crystal & space group & case & theory & calculated band gap [eV] & measured \\
\hline
SnNi$_4$SiO$_8$ & F$\bar{4}$3m & under 2 GPa pressure & TM & 1.28 & - \\
4H-SnS$_2$ & - & (0001) biaxial strain, ε$_∥$ = +2%, ε$_⊥$ = 0 & DD-r2SCANH & 2.24 & unstrained SnS2 (4-layer polytype, P63mc): band gap = 2.22 eV (optical absorption) \\
PtS2 & C2/m & - & rev-vdW-DF2 & 0.66 & PtS2 (P-3m1): band gap = 0.95 eV \\
Rb$_3$ClI$_2$ & P$\bar{3}$m1 & - & r2SCANh & 4.90 & - \\
Al$_2$GaPSb$_2$ & P3m1 & with the lattice vectors of GaAl$_2$PAs$_2$ & DFT-PBEsol & 0.00 & - \\
Sr$_2$TeBr$_2$ & R$\bar{3}$m & under uniaxial strain of +0.75% in the [0001] direction & HSE06+D3 & 3.69 & - \\
HgTe & F$\bar{4}$3m & (001) in-plane biaxial strain of -3% & r2SCAN+SOC & 0.00 & unstrained HgTe (zincblende, F-43m): band gap = 0.0 eV (298 K, zero-gap, direct) \\
Ga$_3$ZnGe$_4$ & Imm2 & - & HSEsol & 0.00 & - \\
SrAgO2 & C2/m & +2.4% uniaxial strain along [001], other dimensions held & DFT-r2SCAN & 0.85 & - \\
monoclinic NbAlO$_4$ & - & - & DFT (LDA) & 3.74 & - \\
cinnabar-type HgSe & P3221 & - & DFT-HSE06 & 1.71 & HgSe (F-43m): band gap = 0.0 eV (zero-gap material) \\
antifluorite Rb$_2$Te & Fm$\bar{3}$m & - & DD-r2SCANH & 3.65 & Rb2Te (phase not stated): band gap = 3.3 eV \\
Al$_3$Ga$_4$N$_4$As$_3$ & R3m & - & DFT-HSE06 & 0.00 & - \\
Ni$_3$Hf & Pm$\bar{3}$m & - & PBEsol+DMFT & 0.00 & - \\
Cu$_2$SiS$_2$Te & Imm2 & - & HSEsol & 1.53 & - \\
PdAg$_2$Mg$_6$ & P$\bar{3}$m1 & - & DFT (LDA) & 0.00 & - \\